DFT results

compound & symmetry & system & method & remark & result & measured \\
\hline
titanium dioxide-II & Pbcn & +2.4% biaxial strain in the (010) plane & GFN1-xTB (tight binding) & - & ΔE vs. the undeformed cell 8.921 meV/atom; average in-plane normal stress (+ tensile, − compressive) 6.301 GPa & - \\
fluorite cadmium fluoride & - & +2.4% biaxial strain in the (111) plane & DFT-LDA & - & calculated energy band gap 2.91 eV & unstrained CdF2 (cubic fluorite, Fm-3m): band gap 8.0 eV \\
cubic Ba-Ca compound Ba3Ca & Pm-3m & - & DFT (PBEsol) & - & relative energy E_rel (reference: P63/mmc structure) 1.20 meV/atom & - \\
tetragonal Br2IRbSr & P4/mmm & - & PET-OMAD-S (machine-learned potential) & without LO-TO splitting & maximum zone-center phonon frequency (no LO-TO splitting) 179 cm-1 & - \\
rhombohedral RbGeI3 & R3m & - & DFT (PBEsol) & - & mean atomic volume 39.3 A^3/atom & RbGeI3 (Pm-3m): volume 43.07 Å³/atom (diffraction) \\
tetragonal strontium aluminum zirconium oxide (SrAl2ZrO6) & I-42m & - & SevenNet-l3i5 (machine-learned potential) & - & lowest zone-centre optic mode frequency (negative when imaginary) -198.8 cm-1 & - \\
matlockite-type BrFSr & P4/nmm & +1.8% shear strain between [001] and [110] & DFT (PBEsol) & - & static dielectric constant 9.0 & - \\
Mn3Ga & P21/m & +1% biaxial strain in the (010) plane & DFT (PBE) & - & mean atomic volume 12.6 A^3/atom & - \\
FeB-type titanium monosilicide & - & - & DFT (PBE) & - & a 6.532 angstrom; length of lattice vector b 3.647 angstrom; c-axis lattice parameter 5.007 angstrom; D_calc 4.229 g/cm³; average nearest-neighbor distance ⟨dNN⟩ 2.487 angstrom; minimum first-shell coordination distance d_min of Si 2.406 angstrom & a = 6.55, b = 3.64, c = 4.99 Å (published cell of synthetic TiSi, on the paper's own axes), density 4.21 g/cm³ (X-ray) \\
orthorhombic GeMoSi & Cmcm & +1% biaxial strain in the (010) plane & DFT (PBE) & - & longest Mo–X distance (X = first-shell neighbor) 2.740 angstrom; out-of-plane strain normal to (010) -0.401 % & - \\
tetragonal Al-Rh compound Al2Rh & P4/mmm & - & DFT (PBEsol) & - & DOS near EF (about ±0.2 eV) 0.415 states/eV per atom; avg. Fermi velocity vF 7.304 10⁵ m/s & - \\
hafnium triselenide & - & atomically thin sheet, on the lattice of HfTe3 & DFT (PBEsol) & - & electron affinity χ 4.61 eV & - \\
rhombohedral vanadium aluminum oxide (VAlO3) & R32 & - & hybrid DFT (HSE06) & - & net spin moment 0.40 μB/atom & - \\
cubic ClCu4N & P-43m & - & DFT (PBEsol) & - & electron band mass 0.15 mₑ & - \\
tetragonal strontium digermanide & I4/mmm & - & optB88-vdW & - & DOS near EF (about ±0.2 eV) 0.502 states/eV per atom; avg. Fermi velocity vF 4.741 10⁵ m/s; c11 44.76 GPa; c12 20.16 GPa; c13 2.53 GPa; c33 128.2 GPa & - \\
trigonal Ru-Co compound RuCo5 & P-3m1 & -2.4% biaxial strain in the (0001) plane & DFT (PBE) & - & mean atomic volume 11.1 A^3/atom & - \\